Compound	Symmetry	System	Functional	Atomic volume [Å3/atom]	experiment
ordered In₀.₅Al₀.₅P₀.₅Sb₀.₅	Pmm2	-	PET-OMat-S (machine-learned potential)	28.0	-
ordered Ta₁.₅Nb₁.₅Sn	Pmm2	-	PBEsol	18.2	-
CdTiCo₆C₂	P4/mmm	-	MACE-MPA-0 (machine-learned potential)	10.8	-
IrCo₅	Cmmm	uniaxial strain ∥ [100]: -1%	PBEsol	11.0	-
yttrium monoaluminate	R-3c	uniaxial strain ∥ [0001]: -3.6%	PBEsol	9.8	unstrained YAlO3 (P63/mmc): volume = 12.34 Å³/atom (diffraction)
Zr5C2N3	I4/mmm	-	MACE-MPA-0 (machine-learned potential)	12.6	-
NiN₆H₁₂O₄	C2/m	uniaxial strain ∥ [010]: +3.6%	r2SCAN+rVV10	8.0	-
ordered PtGe₀.₃₇₅Si₀.₆₂₅	Pm	uniaxial strain ∥ [100]: +2%	PBE	16.1	-
Ru₃Ga₄	C2/m	(100) biaxial strain, ε = -0.5%	PET-MAD-S 1.6 (machine-learned potential)	16.2	-
PbZn₄S₅	I-4m2	-	PET-MAD-S 1.6 (machine-learned potential)	22.1	-
TbCoO3	Pnma	-	PBE+U	10.6	volume = 10.42 Å³/atom (diffraction)
PbGeSe₃	P3m1	(0001) biaxial strain, ε = -3%	rVV10	25.7	-